First-principles data

Q: What does GGA-PBEsol give for ordered Sn$_{0.75}$Ge$_{0.25}$O$_2$ (I-42m) (under an applied pressure of 15 GPa)?
A: The cell length a is 4.868 Å, the lattice constant c is 10.27 Å, the mass per unit volume is 7.596 g/cm^3, the mean nearest-neighbor separation is 1.913 Å, the shortest bond length from Sn to its first coordination sphere is 1.994 Å and the first-shell Sn bond distance (max.) is 2.149 Å.

Task: estimate the WC result for ordered Mg$_{0.5}$Cd$_{0.5}$CuO$_2$ (P4mm).
Answer: theoretical band-gap energy 0.0 eV

Q: What does MACE-MPA-0 (machine-learned potential) give for MnCoSb$_4$ (P2/m) (uniaxial [100] strain of +1%)?
A: The E(ε) − E(0) is 0.490 meV per atom and the stress along the uniaxial loading direction (positive for tension) is 0.749 GPa.

Task: estimate the MS2 result for cubic BaFeO3 (Pm-3m) (remark: doubtful: the k-mesh, or the interpolation on it, may be too coarse).
Answer: net spin moment 0.7 Bohr magnetons per atom
Experimentally, BaFeO3 (Pm-3m) has a saturation moment per atom of 0.7 μB (cubic perovskite, powder, in a saturating field, magnetisation).

Task: estimate the PET-OMat-S+D3(BJ) (machine-learned potential) result for Ga$_5$AlP$_4$As$_2$ (Cm) ((100) in-plane biaxial strain of -4.5%).
Answer: E(ε) − E(0) 36.41 meV per atom and average in-plane normal stress (+ tensile, − compressive) -6.519 GPa

Q: What does MACE-MPA-0 (machine-learned potential) give for Ti$_5$NbO$_{10}$ (Amm2) (remark: without LO-TO splitting)?
A: The highest optical phonon frequency at Γ is 534 cm-1.

Q: What does GGA-PBEsol give for ordered In$_{0.5}$Ga$_{1.5}$O$_3$ (Cm)?
A: The cell length a is 11.46 Å, the lattice parameter b is 3.175 Å, the lattice constant c is 6.749 Å, the mass per unit volume is 5.986 g/cm^3, the mean nearest-neighbor separation is 1.881 Å and the angle between the a and c axes of the conventional cell is 108.5 °.

Q: What does LDA give for wurtzite AlP (P63mc) (-3.6% biaxial strain in the (11-20) plane, other dimensions held)?
A: The theoretical direct band gap is 2.278 eV.
In the lab, unstrained AlP (zincblende, F-43m) shows a smallest direct gap of 3.62 eV (298 K).

Task: estimate the optB88-vdW result for ordered W$_{0.5}$Mo$_{0.5}$Te$_2$ (P-6m2).
Answer: Voigt–Reuss–Hill shear modulus 25.25 GPa, E$_{Hill}$ 61.57 GPa, single-crystal elastic constant C11 119.4 GPa, single-crystal elastic constant C12 30.70 GPa and single-crystal elastic constant C13 10.60 GPa

Task: estimate the r²SCAN result for Ge2STe (Cm).
Answer: shortest bond length from Te to its first coordination sphere 2.788 Å and first-shell Te bond distance (max.) 3.325 Å

Task: estimate the SevenNet-l3i5 (machine-learned potential) result for Y$_2$ScAlO$_6$ (P-6m2).
Answer: E$_{form}$ -3.4 eV atom⁻¹

Q: What does PW91 give for B33 ZrNi?
A: The DOS near E$_F$ (about ±0.2 eV) is 0.721 states/eV per atom and the mean carrier speed at the Fermi energy is 3.150 10⁵ m/s.

Task: estimate the GGA-PBE result for sodium thioarsenate (P-42$_1$c) (under biaxial strain of +2.4% in the (100) plane, other dimensions fixed).
Answer: E(ε) − E(0) 3.201 meV per atom and average in-plane normal stress (+ tensile, − compressive) 1.104 GPa

Task: estimate the r²SCAN result for ordered RbTa$_{0.5}$Nb$_{0.5}$O$_3$ (Pmm2) (under an applied pressure of 20 GPa).
Answer: first-shell Nb bond distance (max.) 1.964 Å and dilatation ΔV/V -10.44 %

Q: What does PBE+D3(BJ) give for lutetium phosphate (P6$_4$22) (remark: doubtful: it includes the strain energy of another functional's geometry)?
A: The E$_{form}$ is -2.9 eV atom⁻¹.
Measurements on LuPO4 (I41/amd) find a formation enthalpy of -1956 kJ/mol (powder, 298.15 K, oxide-melt solution calorimetry).

Task: estimate the PBE+D3(BJ) result for NbSn3Se8 (P-6m2) (on the lattice of NbMo3Se8).
Answer: theoretical band-gap energy 0.0 eV